DFT results

With evGW0, we obtain for MgZn2Se3 (space group Cc) a calculated band gap of 3.5 eV.
With r²SCAN+rVV10, we obtain for half-Heusler yttrium platinum bismuth(111) a surface energy of 1.5 J/m2.
With r2SCAN, we obtain for IrNiMg(211) (space group Imma, no. 74) a work function of 4.3 eV.
With r²SCAN+rVV10, we obtain for CsCdBr3 (cesium cadmium tribromide) (space group Pnma, no. 62) a calculated band gap of 3.5 eV. Experimentally, CsCdBr3 (P63/mmc) has an optical gap of 4.1 eV (experimental value quoted from earlier work).
Calculations on YRbTe2 (space group P63/mmc, no. 194) with r2SCAN yield an electronic permittivity by r2SCAN of 5.80.
Calculations on YCu8Mn7O16 (space group P-1) with r²SCAN+U yield a formation energy of -1.6 eV/atom.
With HSE06, we obtain for pseudobrookite TiGa2O5 a calculated least direct gap of 4.78 eV, a density of 5.02 g/cm³ and an energy above competing phases of 40 meV/atom.
Calculations on interstitial C in BaSrO2 (space group R-3m) with r2SCAN yield a change of the cell's net moment with one C atom added of 2 μB.
Calculations on weberite-type CrMgNa2F7(011) with r²SCAN+U (remark: may be polar) yield a surface energy of 1.0 J/m2.
With r2SCAN, we obtain for c-boron nitride an elongation of the equilibrium shape of 1, a flatness of the equilibrium shape of 1, a share of the equilibrium shape on its main form of face of 100 %, a mean surface energy of the equilibrium shape of 2.98 J/m², a formation energy of a 5 nm particle of -1.175 eV per atom and a sphericity of the equilibrium shape of 0.905.
Calculations on Sn2Zn2As3N (space group C2, no. 5) with r2SCAN yield a net magnetic moment of 0.0 μB/atom.
With r2SCAN, we obtain for Ni3Fe3B2 (space group P21, no. 4) a largest atomic moment of 2.59 μB, a magnetisation of 1.26 T, a size of the spin polarisation at Fermi level of 38 % and a lead of parallel spins over the best other order of 44 meV per magnetic atom.